DFT results

compound; symmetry; system; measured; theory; remark; result
orthorhombic Cs2HgClBr3; Immm; -; -; PET-OMAD-S (machine-learned potential); without LO-TO splitting; highest Γ-point phonon frequency 182 cm⁻¹
cubic ZrPtGe; F-43m; -4.5% biaxial strain in the (001) plane, other dimensions held; -; mBJ; -; calculated smallest direct gap 1.962 eV
Zn4SSe2Te; Pmm2; +2.4% shear strain between [100] and [010]; -; MS0; -; "energy relative to the unstrained structure 1.481 meV/atom; stress in shear 0.717 GPa"
HfTi3Si2; P-3m1; -; -; DFT-HSE06; doubtful: it includes the strain energy of another functional's geometry; formation energy from the elements -0.63 eV per atom
WPt2; Immm; at 4 GPa; -; DFT-PBEsol; without LO-TO splitting; highest Γ-point phonon frequency 195 cm⁻¹
trigonal SrGe2S3; P-3m1; -; -; optB88-vdW; -; me* 0.25 mₑ
tetragonal FeSb2; I4/mcm; -; -; LDA (VWN); -; magnetization M 0.72 μB/atom
monoclinic Be2Zn3CdSe2Te4; C2; +1% uniaxial strain along [100]; -; DFT-HSE06; -; volume per atom 25.7 A^3/atom
Pt3Zn; I4/mmm; -; -; DFT-r2SCAN; -; "electronic density of states near the Fermi level (within about 0.2 eV) 1.100 states/eV per atom; average band velocity magnitude at EF 2.744 10⁵ m/s; direction-averaged ωp 4.699 eV; intraband plasma frequency ωp (E ∥ ab) 4.816 eV; ρ0λ averaged over transport directions 9.256 10⁻¹⁶ Ω m²; ab-plane ρ × λ 7.940 10⁻¹⁶ Ω m²"
Hf2TiRh3Ni2B; Amm2; -; -; DFT-r2SCAN; -; "electronic density of states near the Fermi level (within about 0.4 eV) 0.425 states/eV per atom; highest zone-center phonon frequency of the computed cell 500.0 cm⁻¹; E_mix (ref. Hf3Rh3Ni2B and Ti3Rh3Ni2B, both P-62m) 12.76 meV/atom"
orthorhombic Y2Mn2FeCoGe4; C222; -; -; DFT-PBEsol; without LO-TO splitting; highest Γ-point phonon frequency 309 cm⁻¹
AlAu; P-3m1; 2 + 2 superlattice; -; DFT-HSE06; -; electronic density of states near the Fermi level (within about 0.4 eV) 0.279 states/eV per atom
trigonal SrPbCu2As2; P-3m1; on the lattice of SrBaCu2As2; -; DFT-r2SCAN; -; electronic density of states near the Fermi level (within about 0.2 eV) 0.195 states/eV per atom
LaCuBi2; P4/nmm; -; -; DFT-HSE06; -; formation energy from the elements -0.71 eV per atom
powellite (CaMoO4); -; +1% biaxial strain in the (110) plane, other dimensions held; -; MACE-MPA-0 (machine-learned potential); -; lowest q = 0 optical phonon frequency ν_opt (minus sign if imaginary) 105.0 cm⁻¹
orthorhombic NaCl; Cmcm; -; NaCl (Fm-3m): volume = 22.43 Å³/atom (diffraction); r2SCAN+rVV10; -; volume per atom 22.0 A^3/atom